First-principles data

We ran DFT-PBEsol on monoclinic ordered Al$_{0.5}$Ga$_{1.5}$Se$_{2}$Te [No. 8] and found that its formation energy is -0.5 eV/atom.
When cubic krypton (Kr) [No. 225] (at 6 GPa) is calculated with LDA+SOC, the mean electron effective mass is 0.34 m_e. When Kr (solid, Fm-3m) at ambient pressure is measured, the electron mass is 0.5 m_e (from Wannier series of methyl iodide impurity, impurity absorption spectra).
When monoclinic Zn$_{2}$HgSe$_{2}$Te [No. 8] is calculated with DFT-PBEsol, the calculated band gap is 0.2 eV.
When In2W3O12 [Pbcn] (-1.5% biaxial strain in the (001) plane) is calculated with DFT-PBEsol (remark: without LO-TO splitting), the highest zone-center phonon frequency is 1016 cm-1.
We ran DFT (LDA) on rhombohedral La$_{2}$Sb$_{2}$Te$_{3}$ [No. 166] and found that its bulk modulus is 34 GPa.
When hexagonal Sc$_{3}$YN$_{2}$ [No. 194] ((0001) biaxial strain, ε = +1.2%) is calculated with DFT-r2SCAN, the density of states within about 0.4 eV of the Fermi level is 0.751 states/eV per atom, the energy relative to the unstrained cell is 3.962 meV/atom and the mean in-plane stress, positive in tension is 3.071 GPa.
When rhombohedral CaInI$_{3}$ [No. 160] is calculated with PET-OMAD-S (machine-learned potential), the bulk modulus is 13 GPa.
When monoclinic FeCo$_{3}$B$_{4}$ [No. 6] is calculated with OFR2, the density of states within about 0.2 eV of the Fermi level is 0.431 states/eV per atom, the spin polarisation near the Fermi level is -45.73 % and the largest spin moment on one atom is 1.074 μB.
We ran vdW-DF2 on ReW3S7Te [P3m1] (remark: doubtful) and found that its density of states within about 0.4 eV of the Fermi level is 0.288 states/eV per atom and its largest spin moment on one atom is 0.001 μB.
We ran r²SCAN+SOC on hexagonal MgScAu [No. 189] and found that its volume is 20 Å³/atom.
We ran evGW@r²SCAN on tetragonal ordered Si$_{0.5}$Sn$_{0.5}$ [No. 82] ((001) biaxial strain, ε = -0.8%) and found that its calculated band gap is 0.8 eV.
We ran DFT-PBEsol on triclinic ordered PdSe$_{0.875}$S$_{0.125}$ [No. 1] (at 3 GPa) (remark: doubtful: the average over energy may be far from the value at the Fermi level itself, and can even change the other way) and found that its density of states within about 0.4 eV of the Fermi level is 0.340 states/eV per atom.
When RuCo2NiRhAl5 [Amm2] is calculated with DFT-r2SCAN, the formation energy is -0.7 eV/atom.
We ran DFT-HSE06 on tetragonal Ba$_{2}$AgMg$_{4}$Al$_{3}$ [No. 115] (remark: without LO-TO splitting) and found that its highest zone-center phonon frequency is 279 cm-1.
We ran DFT-PBEsol on trigonal ordered AgCNTe$_{0.5}$Se$_{0.5}$ [No. 156] and found that its mean electron effective mass is 0.44 m_e.
We ran PET-MAD-S 1.6 (machine-learned potential) on tetragonal Ga$_{2}$GeTe$_{4}$ [No. 119] and found that its formation energy is -0.1 eV/atom.
We ran OFR2 on trigonal In$_{3}$Al$_{2}$BP$_{6}$ [No. 156] and found that its volume is 21 Å³/atom.
When orthorhombic Cs$_{2}$Rh$_{2}$NiS$_{4}$ [No. 67] ((001) biaxial strain, ε = -2.4%) is calculated with PET-OMAD-S (machine-learned potential), the volume is 23 Å³/atom.
We ran DFT-r2SCAN on tetragonal MnCoLi$_{2}$ [No. 123] (remark: doubtful) and found that its lowest optical phonon at the zone centre (negative if imaginary) is 146.9 cm⁻¹.
When tetragonal ordered MgS$_{0.5}$Te$_{0.5}$ [No. 122] is calculated with DFT-HSE06, the mean electron effective mass is 0.21 m_e.
We ran DFT-PBEsol on A15 V$_{3}$Au and found that its volume is 14 Å³/atom. Measurements on V3Au (Pm-3m) find a volume of 15.57 Å³/atom (diffraction).
When Sr2UCdO6 [Fm-3m] is calculated with DFT-r2SCAN (remark: without LO-TO splitting), the highest zone-center phonon frequency is 803 cm-1.
We ran PET-OMat-S (machine-learned potential) on PdNi2Sn [P4/mmm] and found that its elastic constant C44 is 85.53 GPa, its Poisson's ratio (Hill average) is 0.323, its longitudinal speed of sound in a polycrystal is 4.915 km/s, its transverse speed of sound in a polycrystal is 2.511 km/s and its elastic Debye temperature is 346.2 K.
We ran TPSSh on Ag2CdGeTe3S [Cm] (Cm order with 50% unlike pairs) and found that its calculated band gap is 0.9 eV.
We ran HSE06+D3(BJ) on triclinic C$_{34}$H$_{20}$F$_{4}$O$_{2}$ [No. 2] (at 3 GPa) (remark: without LO-TO splitting) and found that its highest zone-center phonon frequency is 3288 cm-1.
We ran MS2 on tetragonal CrPt$_{2}$Ga [No. 123] and found that its calculated band gap is 0.0 eV.
We ran DFT-PBEsol on Hf3ZrO8 [I-42m] (-2% biaxial strain in the (001) plane) and found that its static dielectric constant is 42.
When orthorhombic CrIr$_{3}$Ru$_{2}$ [No. 38] (ε_[010] = -1.5%, uniaxial) is calculated with DFT-PBEsol, the density of states within about 0.2 eV of the Fermi level is 0.748 states/eV per atom, the energy relative to the unstrained cell is 5.996 meV/atom and the uniaxial stress, positive in tension is -9.504 GPa.
We ran rev-vdW-DF2 on Cl [C2/m] and found that its volume is 27 Å³/atom. When Cl (Cmce) is measured, the volume is 27.53 Å³/atom (22 K, diffraction).
We ran DFT-HSE06 on trigonal PbCa$_{2}$CuSi$_{2}$O$_{8}$ [No. 164] and found that its largest spin moment on one atom is 0.822 μB.
When tetragonal TaPd$_{5}$Si [No. 123] is calculated with DFT-HSE06, the volume is 15 Å³/atom.
When trigonal Co$_{6}$NiTa$_{2}$V$_{2}$ [No. 156] is calculated with DFT-PBEsol, the density of states within about 0.4 eV of the Fermi level is 0.929 states/eV per atom.